DFT results

Formula	Symmetry	Method	Volume [Å³/atom]	measured
rhombohedral Cs₂Mn₃CrF₁₂	R-3m	r2SCAN+U	16.4	-
rhombohedral Mg₂MnTi₃S₈	R-3m	DFT-r2SCAN	19.9	-
Na2Sr3NpO6	C2/m	DFT-r2SCAN	15.6	-
orthorhombic Sc₆Ir₅Cu	Cmmm	DFT-r2SCAN	16.6	-
tetragonal K₂MgSiTe₄	I-42m	r2SCAN+rVV10	32.2	-
Hf2Pd5Pt5	C2/m	DFT-r2SCAN	15.7	-
Y3SnC	Pm-3m	DFT-r2SCAN	23.3	-
monoclinic RhPdGe₂	P2₁/m	DFT-r2SCAN	15.6	-
Zr3CoB7	Cmcm	DFT-r2SCAN	9.9	-
orthorhombic Y₂Pd₅Ga₅	Pmmm	DFT-r2SCAN	17.4	-
trigonal TlNiPuF₆	P-31c	r2SCAN+U	18.7	-
monoclinic K₂Cu₃PdF₁₂	C2	DFT-r2SCAN	15.3	-
tetragonal TaRhIrAl	I-4m2	DFT-r2SCAN	14.8	-
monoclinic K₂Y₂USe₆	C2/m	r2SCAN+rVV10	31.2	-
NiPd5Te	P4/mmm	DFT-r2SCAN	16.4	-
LiTlOsCl6	P-31c	r2SCAN+rVV10	26.2	-
Mo2Pd6Ag	P-6m2	DFT-r2SCAN	15.4	-
rhombohedral C₃H₁₂BN (trimethylamine borane)	R3m	r2SCAN+rVV10	7.6	volume = 8.25 Å³/atom (150 K, diffraction)
rhombohedral SrRh₂Zn	R-3m	DFT-r2SCAN	22.2	-
DyRh2Zn20	Fd-3m	DFT-r2SCAN	15.0	-
tetragonal LaAu₂InSi	P4/nmm	DFT-r2SCAN	21.6	-
FeNi6Rh	P4/mmm	DFT-r2SCAN	11.2	-
K2Zn(SO4)2	P21/c	DFT-r2SCAN	14.6	volume = 14.58 Å³/atom (293 K, diffraction)
monoclinic PuTiF₇	P2₁	DFT-r2SCAN	15.2	-